Sc3Y2GaN6 (P-6m2); PET-MAD-S 1.6+D3(BJ) (machine-learned potential); volume 14 Å³/atom
rhombohedral KNa$_2$BiBr$_6$ (R3), biaxial ε$_∥$ = -0.8%, (0001) plane; GGA-PBEsol; lowest optical phonon at the zone centre (negative if imaginary) 38.97 cm⁻¹
tetragonal ordered Au$_2$Te$_{0.5}$Se$_{0.5}$ (P4mm); HSE06+D3(BJ); calculated band gap 0.4 eV
rhombohedral CsK$_2$BiF$_6$ (R3); r²SCAN; volume 22 Å³/atom
tetragonal B$_2$NP (P$\bar{4}$m2), biaxial ε$_∥$ = -1.2%, (110) plane; GFN1-xTB (tight binding); energy relative to the unstrained cell 4.015 meV/atom; mean in-plane stress, positive in tension -6.218 GPa
monoclinic Bi$_2$Ti$_4$O$_{11}$ (C2/m); r²SCAN; volume 12 Å³/atom; vs experiment: volume 12.24 Å³/atom (diffraction)
monoclinic ordered Hf$_{0.5}$Zr$_{0.5}$S$_2$ (C2/m), uniaxial strain ε = -3% along [010]; PET-MAD-S 1.6+D3(BJ) (machine-learned potential); volume 23 Å³/atom
cubic Mg$_2$Y (Fd$\bar{3}$m); GGA-PBEsol; density of states within about 0.2 eV of the Fermi level 1.191 states/eV per atom; Drude plasma energy (mean over directions) 3.556 eV; resistivity times mean free path, ρλ (mean over directions) 13.46 10⁻¹⁶ Ω m²
Ca2MgF6 (I4/mmm); r²SCAN; mean electron mass 0.62 m_e
orthorhombic TiCuZnAl (Pmmm); WC; density of states within about 0.2 eV of the Fermi level 0.698 states/eV per atom; mean Fermi velocity 3.590 10⁵ m/s
tetragonal Fe$_2$Co (I4/mmm), at p = 16 GPa; HISS; density of states within about 0.2 eV of the Fermi level 0.238 states/eV per atom; spin polarisation near the Fermi level -13.25 %; largest spin moment on one atom 3.179 μB
Sc2TaNbO8 (P2); r²SCAN+D3(BJ); mean electronic relative permittivity 4.827; long-wavelength refractive index (mean over directions) 2.197
orthorhombic HfSi$_2$GeSe$_8$ (Cmm2); MACE-MPA-0 (machine-learned potential); lowest optical phonon at the zone centre (negative if imaginary) -102.8 cm⁻¹
trigonal Ni$_2$AuSn$_2$ (P3m1), at p = 9 GPa; r²SCAN; lowest optical phonon at the zone centre (negative if imaginary) 79.95 cm⁻¹
inverse spinel Mg2TiO4 (Imma); PET-MAD-S 1.6 (machine-learned potential); energy relative to the Fd-3m structure 21.90 meV/atom
orthorhombic HfSe$_2$ (Pbca); MS-PBEl; volume 23 Å³/atom
tetragonal WGe$_2$ (I4/mmm); LDA; density of states within about 0.2 eV of the Fermi level 0.280 states/eV per atom; mean Fermi velocity 4.645 10⁵ m/s
cubic NaBaLaWO$_6$ (F$\bar{4}$3m); BLYP; volume 16 Å³/atom
orthorhombic Cu$_3$In$_4$ (Cmmm), lattice fixed to that of Rh$_3$In$_4$; GGA-PBEsol; calculated band gap 0.0 eV
tetragonal Y$_2$PtAg (P4/mmm); HSE (remark: doubtful: it includes the strain energy of another functional's geometry); energy of formation -0.9 eV/atom
cubic BaWO$_3$ (Pm$\bar{3}$m); SCAN; energy of formation -2.6 eV/atom
Ga5AlN2Sb4 (P3m1); GGA-PBEsol; density of states within about 0.4 eV of the Fermi level 0.162 states/eV per atom
hexagonal Ti$_3$Cu$_4$Sn$_2$ (P$\bar{6}$2m); GGA-PBEsol (remark: doubtful); phonon-limited resistivity at 300 K 162 μΩ cm
tetragonal CaNiZnAl$_2$ (I4mm); rVV10+U; density of states within about 0.2 eV of the Fermi level 0.580 states/eV per atom
zinc-blende BeO; r²SCAN; shear modulus (Hill average) 163.2 GPa; Young's modulus (Hill average) 392.8 GPa; energy relative to the P42/mnm structure -7.45 meV/atom; Poisson's ratio (Hill average) 0.204; longitudinal speed of sound in a polycrystal 12.04 km/s; vs experiment: BeO (P63mc): shear modulus 143 GPa (density 2.84 g/cm3, not fully dense), Poisson's ratio 0.201 (isotropic average of measured elastic constants), longitudinal speed of sound 11.5 km/s (density 2.84 g/cm3, not fully dense); BeO (hexagonal, P63mc): Young's modulus 380 GPa
LuO3 (Cmcm), -1% biaxial strain in the (001) plane; GGA-PBEsol; lowest optical phonon at the zone centre (negative if imaginary) -241.6 cm⁻¹
tetragonal Ir$_2$PdGa$_3$ (P4/mmm), [100]–[001] shear strain: +1.5%; r²SCAN (remark: without LO-TO splitting); top optical phonon 246 cm-1
TiZrGe (P4/nmm); r²SCAN; volume 18 Å³/atom
orthorhombic TaGe$_2$ (Fddd); r²SCAN+rVV10; density of states within about 0.2 eV of the Fermi level 0.305 states/eV per atom
monoclinic RbAgTl$_2$BrCl$_3$ (Pm); EV93; mean electron mass 0.43 m_e
rhombohedral ordered Mg$_{0.5}$Zn$_{0.5}$Se$_{0.5}$Te$_{0.5}$ (R3m), biaxial ε$_∥$ = -1.6%, (0001) plane; MGGAC; calculated band gap 2.8 eV
monoclinic ordered CdGeP$_{0.5}$As$_{1.5}$ (C2); r²SCAN; bulk modulus 64 GPa